Simulation summary

The (10-11) surface of Ti2Ru3As2 [R3m] (ending in As over Ru, Ti, Ru, As and Ru, from the bulk band edges) was studied in HSE, where its ionization energy equals 4.42 eV.
Within HSE, the (100) surface of BiAsS3 [Pnma] (ending in S over As (out of AsS), S, S (out of AsS) and 2 Bi, from the bulk band edges) is found to have an ionization energy of 6.28 eV.
Within HSE, a (100) slab of zinc-blende AlP [F4̄3m, #216] (outermost layer a half layer of Al, subsurface P, from the bulk band edges) is found to have an ionization energy of 5.95 eV.
The (0001) surface of Ba5(PO4)3F [P63/m] (ending in half a plane of Ba over 3 O, from the bulk band edges) was studied in HSE, where its ionization energy equals 6.05 eV.
Within HSE, a (100) slab of BaTa₂O₆ (barium tantalum oxide) [Pmma, #51] (outermost layer a half layer of BaO, subsurface O, from the bulk band edges) is found to have an ionization energy of 6.44 eV.
Within HSE, the (10-1) surface of TiS3 [P21/m] (ending in half a plane of S over Ti, half a plane of S and S, from the bulk band edges) is found to have an ionization energy of 5.61 eV.
A (001) slab of RbAlF₄ (rubidium aluminum fluoride) [P4/mbm, #127] (outermost layer a half layer of Rb, subsurface F, from the bulk band edges) was studied in r²SCAN, where its ionization energy equals 6.26 eV.
A (110) slab of Ba₂LuSbO₆ [Fm3̄m, #225] (outermost layer 2 O, subsurface Ba₂LuSbO₂, from the bulk band edges) was studied in HSE, where its ionization energy equals 6.91 eV.
Within HSE, a (101̄) slab of BaSb₂B₄O₁₂ [C2/c, #15] (outermost layer a half layer of O, subsurface a half layer of O, B, a half layer of O, O, O, a half layer of O and B, from the bulk band edges) is found to have an ionization energy of 9.02 eV.
A (001) slab of Mn₃O₂(BO₃) [Pbam, #55] (outermost layer Mn₃O₆B₂, subsurface Mn₃O₄, from the bulk band edges) was studied in r2SCAN+U, where its ionization energy equals 4.77 eV.
A (010) slab of Sr₂YAlS₅ (strontium yttrium aluminum sulfide) [Cmc2₁, #36] (outermost layer S, subsurface S, from the bulk band edges) was studied in HSE, where its ionization energy equals 7.33 eV.
A (110) slab of γ-MnP₄ (outermost layer a half layer of P, subsurface P and P, from the bulk band edges) was studied in r²SCAN, where its ionization energy equals 5.20 eV.
The (021) surface of BaAs2O6 [C2/c] (ending in 3 O over O, from the bulk band edges) was studied in r²SCAN, where its ionization energy equals 7.57 eV.
Within HSE, the (1-11) surface of BaAg2GeSeS3 [P1] (ending in SeS over BaAg2Ge, from the bulk band edges) is found to have an ionization energy of 5.12 eV.
A (100) slab of β-NaAlO₂ (outermost layer O, subsurface NaAl, from the bulk band edges) was studied in r²SCAN, where its ionization energy equals 6.38 eV.
A (110) slab of Ag₂Al₂Se₃S [C2, #5] (outermost layer S, subsurface Al, from the bulk band edges) was studied in HSE, where its ionization energy equals 6.58 eV.
Within r²SCAN, the (100) surface of Sc4C3 [I-43d] (ending in half a plane of C over 2 Sc, from the bulk band edges) is found to have an ionization energy of 2.96 eV.
Within HSE, the (001) surface of ZnIn2Se4 [I-4] (ending in half a plane of In over 2 Se, from the bulk band edges) is found to have an ionization energy of 6.05 eV.
A (101) slab of Ag₂Ti₂P₂S₁₁ [Pnma, #62] (outermost layer 2 S, subsurface AgS, from the bulk band edges) was studied in r2SCAN+rVV10, where its ionization energy equals 5.85 eV.
Within r²SCAN, a (001) slab of β-ZnMoO₄ (outermost layer O, subsurface O and ZnMo, from the bulk band edges) is found to have an ionization energy of 8.31 eV.
Within r2SCAN+rVV10, a (102) slab of SrSnF₄ (strontium tin fluoride) [P4/nmm, #129] (outermost layer F, subsurface F and F, from the bulk band edges) is found to have an ionization energy of 6.48 eV.
A (001) slab of ordered GeSe₀.₅S₀.₅ [P2₁/m, #11] (outermost layer Ge, subsurface Se, from the bulk band edges) was studied in r2SCAN+rVV10, where its ionization energy equals 4.90 eV. When GeSe0.5S0.5 (alloy, Pnma) is measured, the ionisation energy is 5.6 eV (XPS).
A (011) slab of Sc₂SeS₂ [Immm, #71] (outermost layer S, subsurface Sc, from the bulk band edges) was studied in HSE, where its ionization energy equals 6.47 eV.
Within r2SCAN+rVV10, a (001) slab of anorpiment (As₂S₃) (outermost layer S, subsurface As, S, As, S and S, from the bulk band edges) is found to have an ionization energy of 5.70 eV.
A (102̄) slab of Na₂BeGeO₄ [P2₁/c, #14] (outermost layer Na, subsurface O, from the bulk band edges) was studied in HSE, where its ionization energy equals 6.40 eV.
The (10-12) surface of ScInW2O8 [P-3m1] (ending in half a plane of O over O, from the bulk band edges) was studied in r2SCAN+U, where its ionization energy equals 6.91 eV.
Within r2SCAN+rVV10, a (010) slab of ordered Sb₂Se₁.₅S₁.₅ [Pmc2₁, #26] (outermost layer S, subsurface Sb, Se, Se and Sb, from the bulk band edges) is found to have an ionization energy of 6.01 eV.
Within r2SCAN+rVV10, a (100) slab of ordered ZnTe₀.₂₅Se₀.₇₅ [P4̄3m, #215] (outermost layer a half layer of Zn, subsurface TeSe, from the bulk band edges) is found to have an ionization energy of 5.38 eV.
A (001) slab of ordered GeSe₀.₂₅S₀.₇₅ [Pm, #6] (outermost layer Se, subsurface Ge, from the bulk band edges) was studied in HSE, where its ionization energy equals 4.95 eV.
A (101) slab of bavsiite (BaVSi₂O₇) (outermost layer O, subsurface O and V, from the bulk band edges) was studied in r2SCAN+U, where its ionization energy equals 6.59 eV.
Within HSE, the (001) surface of Ba4Zr3O10 [I4/mmm] (ending in O over Ba, from the bulk band edges) is found to have an ionization energy of 4.72 eV.
Within HSE, a (001) slab of Bi₂NiMnO₆ (bismuth nickel manganese oxide) [P2₁/c, #14] (outermost layer BiO, subsurface O, from the bulk band edges) is found to have an ionization energy of 5.46 eV.